Simulation summary

DFT-PBE gives Hg<sub>2</sub>CdTe<sub>3</sub> in C2 an average volume per atom of 33.8 A^3/atom. DFT-PBEsol predicts that a two-dimensional (2D) nanosheet of BiSbI<sub>6</sub> (in-plane ε<sub>xx</sub> = ε<sub>yy</sub> = -0.8%) has a theoretical direct band gap of 2.469 eV. rev-vdW-DF2 predicts that ScGe<sub>2</sub>SbTe<sub>5</sub> in P3m1 has an a of 4.218 angstrom, a cell length c of 17.10 angstrom, a mass density of 5.988 g cm⁻³ and a mean nearest-neighbour (NN) spacing of 2.929 angstrom. DFT-PBEsol predicts that ordered Sc<sub>0.75</sub>In<sub>0.25</sub>N in Cmmm (+2.4% (001) biaxial strain, out-of-plane dimension fixed) has a m<sub>e</sub>* of 0.28 mₑ. DFT-r2SCAN predicts that a two-dimensional (2D) nanosheet of GeSb<sub>2</sub>S<sub>4</sub> (remark: doubtful) has an ionization potential of 6.16 eV. DFT (LDA) gives ordered In<sub>0.6</sub>Ga<sub>0.4</sub>Sb in R3m ((0001) biaxial strain, ε = -1.5%) (remark: doubtful) a density of states N(E) averaged over approximately E<sub>F</sub> ± 0.2 eV of 0.022 states/eV per atom. Experiment gives InN (P63mc) a Vickers hardness of 11.2 GPa and a Debye temperature of 660 K (wurtzite, calorimetric, calorimetry). Experiment gives InN (P63mc) a C44 of 55 GPa (film, grazing-incidence inelastic x-ray scattering). DFT (LDA) gives wurtzite InN in P6<sub>3</sub>mc an elastic stiffness c44 of 49.10 GPa, a Poisson's ratio (Voigt–Reuss–Hill average) of 0.329, an estimated Vickers hardness (empirical correlation) of 8.447 GPa, a longitudinal sound velocity v<sub>l</sub> (polycrystalline) of 5.591 km/s, a polycrystalline transverse sound velocity of 2.826 km/s and a Debye temperature from elastic wave velocities of 380.2 K. DFT-PBE gives ZnHfSi<sub>2</sub>O<sub>7</sub> in C2 a theoretical direct band gap of 4.088 eV. PBE+SOC gives Ag3Cu3In2 in Pmm2 a density of states N(E) averaged over approximately E<sub>F</sub> ± 0.2 eV of 0.310 states/eV per atom. DFT-PBE predicts that PbRuO3 in R3m (on the lattice of PbZrO3) (remark: doubtful) has a density of states N(E) averaged over approximately E<sub>F</sub> ± 0.2 eV of 0.528 states/eV per atom and a spin polarisation near the Fermi level of -51.02 %. DFT-PBE gives MgGeAs<sub>2</sub> in Pna2<sub>1</sub> (remark: doubtful) a m<sub>e</sub>* of 0.07 mₑ. DFT-PBE predicts that MgCdZn2O4 in R3m has an E<sub>form</sub> of -1.60 eV/atom. As measured, Si0.5Ge0.5 (diamond-type random alloy, Fd-3m) has a highest zone-centre phonon of 490 cm⁻¹ (film, 300 K, Raman scattering). MACE-MPA-0 (machine-learned potential) predicts that zinc-blende Si<sub>0.5</sub>Ge<sub>0.5</sub> ((001) biaxial strain, ε = -0.5%) (remark: without LO-TO splitting) has a maximum zone-center phonon frequency (no LO-TO splitting) of 321 cm-1. PBE+D3 predicts that Sn2GeSi in P-4m2 (-1.5% biaxial strain in the (001) plane) (remark: doubtful: the k-mesh, or the interpolation on it, may be too coarse; without LO-TO splitting) has a maximum zone-center phonon frequency (no LO-TO splitting) of 324 cm-1. Experiment gives ZnPtF6 (R-3) a volume of 12.37 Å³/atom (diffraction). PW91 predicts that ZnPtF6 in R-3 has an average volume per atom of 13.3 A^3/atom. DFT-r2SCAN predicts that NbSi2C3 in I-4m2 (-1% uniaxial strain along [001]) has an average transverse strain of 0.336 %.